Calculated properties

| Crystal | Space group | System | Theory | Remark | Result | experimental value |
|---|---|---|---|---|---|---|
| Ba₃Au₂Zn₂P₄ | P3̄m1, trigonal | - | DFT-LDA | - | calculated band gap 0.0 eV | - |
| zirconium trisulfide | Cmcm, orthorhombic | P = 4.5 GPa | TPSS | doubtful | hole effective mass m_h* harmonically averaged over directions 1.490 m_0 | ZrS3 (P21/m) at ambient pressure: hole mass = 0.49 m_e (along a, nano-ARPES) |
| Ti₂WAl₂ | C2/m, monoclinic | - | PET-OMat-S (machine-learned potential) | - | average volume per atom 16 Å^3/atom | - |
| CoPt2Cu3 | Pmmm | +1% biaxial strain in the (001) plane | DFT-LDA | - | net magnetization 0.4 μB per atom | - |
| Np₂Ni₂In | P4/mbm, tetragonal | - | DFT (PBEsol) | not the ground state | near-Fermi-level density of states (DOS, window half-width ≈ 0.2 eV) 3.122 states/eV per atom; spin polarization P close to the Fermi level 77.34 %; largest single-site spin moment (m_max) 3.145 μB | - |
| Ge₂S₂SeTe | Cm, monoclinic | - | r2SCAN+rVV10 | - | mass density 4.942 g/cm^3; average nearest-neighbor distance ⟨d_NN⟩ 2.459 Å; length of lattice vector a 14.14 Å; lattice constant b 3.413 Å; lattice parameter c 6.390 Å; conventional unit cell angle β 115.0 degrees | - |
| Rh₇Zn | Fm3̄m, cubic | - | DFT (PBEsol) | - | average volume per atom 13 Å^3/atom | - |
| Al₃Te₂Se₂ | C2/m, monoclinic | (100) in-plane biaxial strain of +1.5% | HSE06 hybrid DFT | - | near-Fermi-level density of states (DOS, window half-width ≈ 0.2 eV) 0.212 states/eV per atom; strain energy E_s 3.541 meV per atom; mean in-plane normal stress in the tension-positive convention 1.550 GPa | - |
| Sr₂ScTaO₆ | P4/mmm, tetragonal | - | SevenNet-0 (machine-learned potential) | - | bulk modulus B_0 149 GPa | - |
| RuIrNi3Al5 | P4mm | - | r2SCAN meta-GGA | - | average volume per atom 12 Å^3/atom | - |
| Sr₅Ga₅Sn | P6̄m2, hexagonal | - | PET-MAD-S 1.6 (machine-learned potential) | - | arithmetic mean of the Voigt and Reuss shear moduli 24.49 GPa; polycrystalline Young's modulus (Hill) 60.28 GPa; C11 65.81 GPa; C12 21.34 GPa; C13 20.56 GPa; C33 80.44 GPa | - |
| TcCl₆ | P3̄1m, trigonal | - | rev-vdW-DF2 | - | net magnetization 0.1 μB per atom | - |